## CuAl24B7N32 in P1
r2SCAN results
volume: 9.7 Å³/atom

## Ti<sub>2</sub>SiC in P6<sub>3</sub>/mmc, single tantalum impurity atom
r2SCAN results
heat of solution of Ta: -1.16 eV
heat of solution of Ta at saturation: 0.13 eV
change of volume by one atom of Ta: 1.5 Å³

## HgBeS2 in I-42d, (102) surface
r2SCAN results
ionization energy: 6.32 eV

## Ag<sub>4</sub>SnSe<sub>5</sub> in I4/m
r2SCAN results
net moment: 0.00 μB/atom

## V<sub>5</sub>SiC<sub>2</sub> in I4/mcm
PBEsol results
net moment: 0.00 μB/atom

## aluminum tetraoxycarbide in Cmc2<sub>1</sub>
evGW0 results
theoretical band gap: 6.51 eV

## Mg<sub>11</sub>Rh<sub>4</sub>In<sub>9</sub> in Cmmm
r2SCAN results
energy of formation: -0.31 eV/atom

## CrNiRh2 in P4/mmm, (111) surface
r2SCAN results
work function: 4.77 eV

## Tl2ZnSiTe4 in I-42m
r2SCAN results
volume: 31.4 Å³/atom

## BaC4O4 in I4/mcm
r2SCAN results
energy of formation: -1.27 eV/atom

## YTa<sub>2</sub>N<sub>4</sub> in Cmcm
r2SCAN results
density: 10.30 g/cm³
energy above competing phases: -86 meV/atom
cohesive energy: 7.17 eV/atom
states at Fermi level: 0.16 per eV per atom

## Zr<sub>4</sub>PdCd(001) in P4/mmm
r2SCAN results
work function: 3.92 eV

## HfGa in Pbcm, compare: structure
RPBE against the same structure results
energy in RPBE above the lower structure in its try's report: 11 meV per atom

## Mg<sub>2</sub>CdS<sub>3</sub> in Cmc2<sub>1</sub>
r2SCAN+rVV10 results
theoretical band gap: 3.18 eV

## BaYAgSe<sub>3</sub> in Cmcm
r2SCAN results
shear modulus: 24 GPa
Young's modulus: 62 GPa

## Hf<sub>4</sub>CoN<sub>2</sub> in Cmcm, neutral point defect v<sub>N</sub>
r2SCAN results
change of the net moment by a vacancy: 0.29 μB

## CaBe<sub>8</sub>Cd<sub>7</sub>Ge<sub>16</sub>P<sub>32</sub> in I-4
r2SCANh results
theoretical band gap with spin-orbit coupling: 1.72 eV
density: 3.97 g/cm³
energy above competing phases: 73 meV/atom

## Y4Cu2AuSb8 in I-42m, (101) surface
r2SCAN results
remark: on (101), O next to Y, H to Sb
energy of H2O's fragments side by side in r2SCAN: -0.64 eV

## K<sub>3</sub>I<sub>2</sub>Br in P-3m1
r2SCAN+rVV10 results
density: 3.11 g/cm³
energy above competing phases: 5 meV/atom
cohesive energy: 2.98 eV/atom

## Ca<sub>7</sub>Sn<sub>16</sub>TcO<sub>32</sub> in Cm
r2SCAN results
largest atomic moment: 0.67 μB
magnetisation: 0.01 T

## Co<sub>2</sub>Al<sub>3</sub> in P-3m1
r2SCAN results
remark: the magnetic order is undecided
largest atomic moment: 0.54 μB
magnetisation: 0.18 T
size of the spin polarisation at Fermi level: 35 %
lead of parallel spins over the best other order: 3 meV per magnetic atom

## Ca2Pt2In in C2/c
r2SCAN+rVV10 results
density: 8.71 g/cm³
energy above competing phases: -36 meV/atom
cohesive energy: 4.82 eV/atom
states at Fermi level: 0.31 per eV per atom

## Rb<sub>2</sub>MoAs<sub>2</sub>O<sub>9</sub> in P-1
HSE06 results
theoretical least direct gap: 4.27 eV

## tetragonal strontium molybdate, ion: H, by: interstitial, directions: 1
a search for hops corrected in HSE06 (with a learned potential, which alone relaxed some or all structures) results
migration barrier for interstitial H along the easiest path, by HSE06: 0.346 eV

## kesterite Cu<sub>2</sub>ZnSiTe<sub>4</sub>
HSE06 results
theoretical least direct gap: 1.55 eV
theoretical band gap with spin-orbit coupling: 1.20 eV
density: 5.63 g/cm³
energy above competing phases: -11 meV/atom
expt.: Cu2ZnSiTe4 (tetragonal): density 5.795 g/cm³ (from X-ray cell); Cu2ZnSiTe4 (tetragonal, I-42m): band gap 1.47 eV

## HgInAlSe<sub>4</sub> in I-4
r2SCAN+rVV10 results
net moment: 0.00 μB/atom

## NdTe3 in Cmcm
rev-vdW-DF2 results
volume: 31.2 Å³/atom
expt.: NdTe3 (Ama2): volume 30.64 Å³/atom (diffraction)

## Bi<sub>2</sub>Mg<sub>4</sub>O<sub>9</sub> in P-3c1
an optimally tuned hybrid with spin-orbit coupling results
theoretical band gap: 3.72 eV

## hafnium titanate in P-1
r2SCAN results
electronic permittivity by r2SCAN: 5.32

## PtTe2 in P-3m1
rev-vdW-DF2 results
mean surface energy of the equilibrium shape: 0.51 J/m²
share of the equilibrium shape on its main form of face: 37 %
flatness of the equilibrium shape: 2.36
elongation of the equilibrium shape: 1
sphericity of the equilibrium shape: 0.81
formation energy of a 5 nm particle: -0.262 eV per atom

## CdBiAs in C2/m
r2SCAN+rVV10 results
net moment: 0.00 μB/atom

## cubic perovskite BaNbO<sub>3</sub> in Pm-3m
HSE06 results
largest atomic moment: 0.16 μB
magnetisation: 0.06 T